{"compound": "RuRh₃", "space_group": "I4/mmm", "method": "DFT (LDA)", "remark": "without LO-TO splitting", "highest zone-center phonon frequency [cm⁻¹]": 229}
{"compound": "zinc-blende AlAs", "space_group": "F-43m", "system": "-2% biaxial strain in the (111) plane", "method": "DFT-PBEsol", "remark": "without LO-TO splitting", "highest zone-center phonon frequency [cm⁻¹]": 367, "expt.": "unstrained AlAs (zinc blende, F-43m): highest zone-centre phonon 363 cm⁻¹ (Raman)"}
{"compound": "LaAgTe₂", "space_group": "P2₁2₁2₁", "method": "HISS", "mean electron effective mass [electron masses]": 0.56}
{"compound": "Pt₂SeS", "space_group": "Fmmm", "system": "-1.5% axial strain in the [100] direction", "method": "PET-OMAD-S (machine-learned potential)", "remark": "without LO-TO splitting", "highest zone-center phonon frequency [cm⁻¹]": 397}